Calculated properties

MACE-MPA-0 (machine-learned potential) gives orthorhombic Al4InAs4Sb (Imm2) ([100] axis strained uniaxially by -2.4%) an energy relative to the unstrained cell of 3.679 meV/atom and a uniaxial stress, positive in tension of -1.922 GPa.
In experiments on unstrained TiO2 (rutile, P42/mnm), the highest zone-centre phonon is 826 cm⁻¹ (single crystal, B2g mode). PET-OMAD-S+D3(BJ) (machine-learned potential) predicts that rutile TiO2 (P42/mnm) (+5.4% shear strain between [110] and [001]) (remark: without LO-TO splitting) has a top optical phonon of 802 cm-1.
PBEsol gives orthorhombic Ti2Ni3PdSi2 (Pmm2) a volume of 12.4 Å³/atom.
PBE predicts that ZrNbN2 (P4/mmm) (+1.2% biaxial strain in the (001) plane) has a strain normal to the (001) plane of -0.607 %.
In the lab, NbLu3O7 (alloy, Fm-3m) shows a band gap of 3.8 eV (absorption edge in optical transmission). HSE06@PBE gives orthorhombic NbLu3O7 (Cmcm) a computed smallest direct gap of 4.854 eV.
MEAM (force field) gives Ni5Pd3 (I4/mmm) (+0.5% biaxial strain in the (001) plane) an energy relative to the unstrained cell of 0.388 meV/atom and a mean in-plane stress, positive in tension of 0.974 GPa.
PBE gives monoclinic hafnium disulphide (P2_1/c) a volume of 20.5 Å³/atom.
r2SCAN gives rhombohedral AlInO3 (R32) a computed smallest direct gap of 3.244 eV.
PBEsol gives a free-standing 2D crystal of CdMgCl4 (uniaxial ΔL/L0 = +1% along the in-plane direction orthogonal to a shortest lattice vector) an ionization energy of 7.84 eV.
CHGNet 0.3.0 (machine-learned potential) predicts that cubic HgY (Pm-3m) (cell parameters taken from YZn) has a shear modulus (Hill average) of 13.62 GPa, a Young's modulus (Hill average) of 39.48 GPa, an elastic constant C11 of 141.7 GPa, an elastic constant C12 of 125.6 GPa, an elastic constant C44 of 19.40 GPa and a Poisson's ratio (Hill average) of 0.450.
LDA gives 1T-SnSe2 (P-3m1) (remark: without LO-TO splitting) a top optical phonon of 245 cm-1.
PET-MAD-S 1.6 (machine-learned potential) gives tetragonal Zr2CN (P4/mmm) ([100] axis strained uniaxially by +0.75%) (remark: without LO-TO splitting) a top optical phonon of 479 cm-1.
PET-OMAD-S (machine-learned potential) gives tetragonal Sn5STe4 (I4/mmm) ([001] axis strained uniaxially by -0.75%) an energy relative to the unstrained cell of 0.671 meV/atom and a uniaxial stress, positive in tension of -0.977 GPa.
Measurements on CoPd (phase not stated) find a saturation moment per atom of 1.16 μB. r2SCAN predicts that CoPd (R-3m) has a net moment of 1.11 μB/atom.
SevenNet-l3i5+D3(BJ) (machine-learned potential) gives rhombohedral CaBaOS (R3m) a lowest optical phonon at the zone centre (negative if imaginary) of 96.68 cm⁻¹.
In the lab, unstrained SiO2 (P213) shows a volume of 15.29 Å³/atom (diffraction). PBEsol predicts that SiO2 (P213) (+1.2% uniaxial strain along [110]) has a volume of 15.7 Å³/atom.
In the lab, unstrained TlCu2Se2 (I4/mmm) shows c = 14.01 Å (X-ray diffraction). r2SCAN gives tetragonal TlCu2Se2 (I4/mmm) ([100] axis strained uniaxially by -1.5%) a lattice constant c of 14.39 Å, a density of 7.683 g/cm³, a mean distance to the nearest neighbour of 2.638 Å, a shortest distance from Se to its first shell of neighbours of 2.443 Å, a longest distance from Se to its first shell of neighbours of 2.453 Å and a mean transverse strain of 0.449 %.
r2SCAN gives tetragonal LuLi2Cl5 (I4/m) (remark: doubtful) a hole mass (harmonic mean over directions) of 1.256 m_e.
MACE-MPA-0 (machine-learned potential) gives tetragonal Ru2HfY (P4/mmm) a volume of 18.5 Å³/atom.
SevenNet-0 (machine-learned potential) predicts that tetragonal MgNaRbF4 (P4/mmm) has a lowest optical phonon at the zone centre (negative if imaginary) of -117.6 cm⁻¹.
PBEsol gives TaW (Cmmm) (-1.5% uniaxial strain along [100]) a lowest optical phonon at the zone centre (negative if imaginary) of 139.1 cm⁻¹.
MACE-MPA-0+D3(BJ) (machine-learned potential) predicts that Sc2InAlN4 (P2/m) (-1.5% biaxial strain in the (001) plane) has a volume of 10.5 Å³/atom.
PBEsol predicts that tetragonal Ni8CoFe2Mn (P4/mmm) has a density of states within about 0.4 eV of the Fermi level of 0.932 states/eV per atom, a spin polarisation near the Fermi level of -37.28 % and a largest spin moment on one atom of 3.111 μB.
PBE gives orthorhombic Re2ZrHfSi2 (Amm2) a lattice constant a of 6.836 Å, a lattice constant b of 12.09 Å, a lattice constant c of 6.980 Å, a density of 12.06 g/cm³, a mean distance to the nearest neighbour of 2.592 Å and a shortest distance from Zr to its first shell of neighbours of 2.723 Å.
PET-OMat-S (machine-learned potential) gives SrCu2O3 (Cmmm) (at 3 GPa) a lowest optical phonon at the zone centre (negative if imaginary) of 104.2 cm⁻¹.
PBEsol predicts that hexagonal Ag3Hf (P6_3/mmc) has an energy of formation of 0.13 eV/atom.
PBE predicts that tetragonal PbClBr (P4/nmm) has a lowest optical phonon at the zone centre (negative if imaginary) of 13.96 cm⁻¹, a mean electronic relative permittivity of 5.022 and a long-wavelength refractive index (mean over directions) of 2.241.
In experiments on unstrained TlScS2 (P63/mmc), the band gap is 1.51 eV (optical). HSE06 predicts that TlScS2 (P63/mmc) (-1% biaxial strain in the (0001) plane) has a computed band gap of 1.29 eV.
PBE predicts that monoclinic AlSc3Y2N6 (Cm) has a mean electron mass of 0.24 m_e.
PBEsol gives rhombohedral ZnCdO2 (R-3m) an energy of formation of -1.18 eV/atom.
Experimentally, NbN (phase not stated) has a formation enthalpy of -59 kcal/mol (298 K). PET-OMat-S (machine-learned potential) predicts that hexagonal niobium mononitride (P6_3mc) has an energy of formation of -0.72 eV/atom.
PBE+D3(BJ) predicts that ZnAl2HfO6 (P-3m1) has a lowest optical phonon at the zone centre (negative if imaginary) of 47.70 cm⁻¹.